Calculated properties

With LAK, we obtain for Sn3Pb2Si (space group Cm) a formation energy per atom of 0.16 eV/atom. Calculations on Cr4Ga4Al13 (space group F-43m) with PBE yield a formation energy per atom of -0.06 eV/atom. Calculations on sodium monoxide (space group Pn-3m) (on the lattice of Ag2O) with PBE yield a C11 of 43.17 GPa, a C12 of 59.71 GPa and a C44 of 9.23 GPa. With PBEsol, we obtain for ZrTa6C7 (space group R-3m) (+2% uniaxial strain along [0001]) a V/N of 11.3 Å3/atom. Calculations on Fe3Co4 (space group R-3m) with r2SCAN+rVV10 (remark: doubtful: it includes the strain energy of another functional's geometry) yield a formation energy per atom of 0.57 eV/atom. Calculations on Ti5Al2C3 (space group R-3m) (+2% uniaxial strain along [1-100]) with CHGNet 0.3.0 (machine-learned potential) yield a V/N of 13.3 Å3/atom. Calculations on SrCu2O2 (space group I41/amd) (+0.8% biaxial strain in the (001) plane) with PBE yield a total (electronic + ionic) dielectric constant of 17.5. With PBEsol, we obtain for Mg3ZnS4 (space group R-3m) (at 6 GPa) an electron band mass of 0.33 m_0. Calculations on Fe9PtPdNi (space group Amm2) (-4.5% biaxial strain in the (100) plane) with PBEsol (remark: doubtful) yield a strain-induced change in total energy of 22.63 meV/atom. Calculations on cubic perovskite silver tantalate (+4.5% biaxial strain in the (001) plane) with PET-OMat-S (machine-learned potential) yield a V/N of 13.7 Å3/atom. Experiment gives unstrained AgTaO3 (R3c) a volume of 12.10 Å³/atom (diffraction). With r²SCAN, we obtain for Pd2GeIn (space group C222) (at 10 GPa) a maximum first-shell bond length around palladium of 2.909 angstrom and a ΔV/V_0 of -7.432 %. With MS2, we obtain for AgIn2N (space group P4/mmm) (remark: doubtful: it includes the strain energy of another functional's geometry) a formation energy per atom of 0.79 eV/atom. With PBEsol, we obtain for BaCdAsF (space group P4/nmm) (on the lattice of BaCdSbF) a harmonic mean of the directional hole effective masses of 0.337 m_0. Calculations on tetragonal lanthanum oxide chloride (space group P4/nmm) with PBE yield a ρ_calc of 5.307 g cm⁻³, an average nearest-neighbor distance of 2.661 angstrom, a lattice parameter along the a axis of 4.129 angstrom, a c of 6.985 angstrom and a mean distance between the lanthanum site and the 4 closest atoms of 2.394 angstrom. Experiment gives it a density of 5.41 g/cm³ and a = 4.109, c = 6.865 Å (PbFCl type). Calculations on ferroelectric lithium metaniobate (space group R3c) (-3% uniaxial strain along [1-100], other dimensions held) with HSE06@PBE yield a calculated smallest direct gap of 5.554 eV. Experiment gives unstrained LiNbO3 (R3c) a smallest direct gap of 4.0 eV (single crystal, 298 K, direct transition). With PBE, we obtain for Pb2Hf2N3F3 (space group Pmmm) (at 16 GPa) a lattice parameter along the a axis of 3.927 angstrom, a b of 4.122 angstrom, a c of 8.449 angstrom, a ρ_calc of 10.57 g cm⁻³, an average nearest-neighbor distance of 2.197 angstrom and a distance from hafnium to the closest atom in its first coordination shell of 1.991 angstrom. Calculations on BaAl4 (space group I4/mmm) with optB86b-vdW yield a V/N of 23.5 Å3/atom. With PBEsol, we obtain for SnGeO4 (space group P21/c) a V/N of 11.1 Å3/atom. With r2SCAN+rVV10, we obtain for CoNi3O4 (space group Cmmm) (+2% uniaxial strain along [001]) a net magnetization of 1.12 μB per atom. With PBEsol, we obtain for SrBaHf2O6 (space group P4/mmm) (on the lattice of SrPbHf2O6) a C33 of 387.9 GPa, a C44 of 88.85 GPa, a Poisson's ratio (Hill) of 0.254, a polycrystalline longitudinal sound velocity of 6.416 km s⁻¹, a polycrystalline transverse sound velocity of 3.685 km s⁻¹ and an elastic Debye temperature θ_D of 508.1 K. Calculations on Sr2Pt5Cd5 (space group P-6m2) with PET-OMat-S (machine-learned potential) yield a B_0 of 81 GPa. Calculations on WSbS3 (space group P3m1) with rev-vdW-DF2 yield a DOS within ~0.2 eV of E_F of 0.559 states/eV per atom. With PBE, we obtain for SrGa2In2 (space group Imm2) (remark: doubtful) a lattice parameter along the a axis of 4.592 angstrom. Calculations on an isolated sheet of SnCdSe2 (+0.75% uniaxial strain along a shortest lattice vector) with PBEsol yield a harmonic mean of the directional hole effective masses of 0.672 m_0, a strain-induced change in total energy of 0.175 meV/atom and a σ_2D (uniaxial, tensile positive) of 0.194 N/m.